{"formula": "Sr3Sc4O9 (strontium scandium oxide)", "sg": "No. 146", "xc": "r2SCAN+D3(BJ)", "average ε∞": 4.009, "n_avg (long-wavelength limit, mean over directions)": 2.002, "double refraction (ne − no)": 0.045}
{"formula": "GaAl2Sb3 (gallium aluminum antimonide)", "sg": "No. 44", "xc": "DFT (PBEsol)", "remark": "doubtful", "average ε∞": 14.00, "n_avg (long-wavelength limit, mean over directions)": 3.741}
{"formula": "CdHgZn2S4 (cadmium mercury zinc sulfide)", "sg": "No. 82", "xc": "DFT (PBEsol)", "remark": "doubtful", "average ε∞": 7.156, "n_avg (long-wavelength limit, mean over directions)": 2.675}
{"formula": "MgHg2S3 (magnesium mercury sulfide)", "sg": "No. 9", "xc": "DFT (PBEsol)", "remark": "doubtful", "average ε∞": 7.721, "n_avg (long-wavelength limit, mean over directions)": 2.779}
{"formula": "GaInP2 (gallium indium phosphide)", "sg": "No. 12", "xc": "DFT (PBEsol)", "remark": "doubtful", "average ε∞": 13.26, "n_avg (long-wavelength limit, mean over directions)": 3.642}
{"formula": "K2Ba2BiSb", "sg": "P-4m2", "case": "-0.75% biaxial strain in the (100) plane", "xc": "DFT (PBEsol)", "remark": "doubtful", "average ε∞": 6.550, "n_avg (long-wavelength limit, mean over directions)": 2.559}
{"formula": "Cu3VSe3Te", "sg": "No. 160", "xc": "DFT (PBEsol)", "remark": "doubtful", "average ε∞": 9.766, "n_avg (long-wavelength limit, mean over directions)": 3.125}
{"formula": "Al2VAsO8", "sg": "No. 216", "xc": "DFT (PBEsol)", "average ε∞": 3.923, "n_avg (long-wavelength limit, mean over directions)": 1.981, "double refraction (ne − no)": 0.000}
{"formula": "Sr2CaSbBr3", "sg": "No. 123", "xc": "DFT (PBEsol)", "average ε∞": 5.095, "n_avg (long-wavelength limit, mean over directions)": 2.257}
{"formula": "HgBe4S5 (mercury beryllium sulfide)", "sg": "No. 119", "case": "uniaxial [110] strain of -1%", "xc": "GAM", "average ε∞": 5.670, "n_avg (long-wavelength limit, mean over directions)": 2.381}
{"formula": "CsNa2H2F", "sg": "No. 71", "xc": "r2SCAN+D3(BJ)", "average ε∞": 2.631, "n_avg (long-wavelength limit, mean over directions)": 1.622}
{"formula": "Cd5ZnS4Se2", "sg": "Pmm2", "xc": "DFT (PBEsol)", "remark": "doubtful", "average ε∞": 6.905, "n_avg (long-wavelength limit, mean over directions)": 2.628}
{"formula": "Pb3Zn2S2Te3", "sg": "No. 8", "xc": "DFT (PBEsol)", "remark": "doubtful", "average ε∞": 13.00, "n_avg (long-wavelength limit, mean over directions)": 3.606}
{"formula": "AcLu3O4Se2", "sg": "No. 8", "xc": "DFT (PBEsol)", "average ε∞": 5.807, "n_avg (long-wavelength limit, mean over directions)": 2.410}
{"formula": "GaAlSb2", "sg": "Pmm2", "xc": "DFT (PBEsol)", "remark": "doubtful", "average ε∞": 15.87, "n_avg (long-wavelength limit, mean over directions)": 3.983}
{"formula": "GaAl2InPAs3", "sg": "Pm", "xc": "DFT (PBEsol)", "remark": "doubtful", "average ε∞": 11.02, "n_avg (long-wavelength limit, mean over directions)": 3.320}
{"formula": "CsRbLi2Zn2O4", "sg": "No. 21", "xc": "r2SCAN meta-GGA", "average ε∞": 3.417, "n_avg (long-wavelength limit, mean over directions)": 1.849}
{"formula": "Mg2SnPbS2Se2", "sg": "Cm", "xc": "DFT (PBEsol)", "remark": "doubtful", "average ε∞": 10.94, "n_avg (long-wavelength limit, mean over directions)": 3.307}
{"formula": "K2ThCu2S4 (potassium thorium copper sulfide)", "sg": "No. 12", "xc": "DFT (PBEsol)", "remark": "doubtful", "average ε∞": 6.072, "n_avg (long-wavelength limit, mean over directions)": 2.464}
{"formula": "Ba4TeO3", "sg": "Pm-3m", "xc": "DFT (PBEsol)", "average ε∞": 5.362, "n_avg (long-wavelength limit, mean over directions)": 2.316, "double refraction (ne − no)": 0.000}
{"formula": "Pb2MgSSe2", "sg": "No. 44", "case": "uniaxial [100] strain of +0.75%", "xc": "DFT (PBEsol)", "remark": "doubtful", "average ε∞": 13.70, "n_avg (long-wavelength limit, mean over directions)": 3.702}
{"formula": "YAgSSe", "sg": "No. 35", "case": "uniaxial [010] strain of +2.25%", "xc": "r2SCAN+D3(BJ)-ATM", "remark": "doubtful", "average ε∞": 7.542, "n_avg (long-wavelength limit, mean over directions)": 2.746}
{"formula": "Cs3NaMoWO8", "sg": "P3m1", "case": "+1% biaxial strain in the (0001) plane", "xc": "r2SCAN+D3(BJ)-ATM", "average ε∞": 2.692, "n_avg (long-wavelength limit, mean over directions)": 1.641, "double refraction (ne − no)": 0.033}
{"formula": "Li6SbAs", "sg": "No. 129", "case": "2/2 SL", "xc": "DFT (PBEsol)", "remark": "doubtful", "average ε∞": 9.513, "n_avg (long-wavelength limit, mean over directions)": 3.084}
{"formula": "Ba3SrTa2S9", "sg": "P-3m1", "xc": "r2SCAN meta-GGA", "remark": "doubtful", "average ε∞": 6.870, "n_avg (long-wavelength limit, mean over directions)": 2.621}
{"formula": "MgCdZn2TeS3", "sg": "No. 8", "xc": "DFT (PBEsol)", "remark": "doubtful", "average ε∞": 6.363, "n_avg (long-wavelength limit, mean over directions)": 2.523}
{"formula": "NaLa2TaS5O", "sg": "No. 1", "xc": "r2SCAN meta-GGA", "average ε∞": 6.614, "n_avg (long-wavelength limit, mean over directions)": 2.572}
{"formula": "Mg2SO", "sg": "No. 65", "xc": "r2SCAN meta-GGA", "average ε∞": 3.421, "n_avg (long-wavelength limit, mean over directions)": 1.849}
{"formula": "wolframite-type magnesium molybdate", "case": "at a pressure of 6 GPa", "experimental value": "MgMoO4 (C2/m) at ambient pressure: refractive index 1.84 (powder, at 589 nm, greatest principal value, grain immersion in white light)", "xc": "DFT-LDA", "average ε∞": 4.906, "n_avg (long-wavelength limit, mean over directions)": 2.215}
{"formula": "LaY3In4O12 (lanthanum yttrium indium oxide)", "sg": "No. 6", "xc": "DFT (PBEsol)", "average ε∞": 4.745, "n_avg (long-wavelength limit, mean over directions)": 2.178}
{"formula": "Tl2CdGeS4", "sg": "I-42m", "xc": "r2SCAN meta-GGA", "remark": "doubtful", "average ε∞": 6.812, "n_avg (long-wavelength limit, mean over directions)": 2.610}
{"formula": "Ga3AlP2As2", "sg": "No. 156", "xc": "r2SCAN+D3(BJ)-ATM", "average ε∞": 9.489, "n_avg (long-wavelength limit, mean over directions)": 3.080}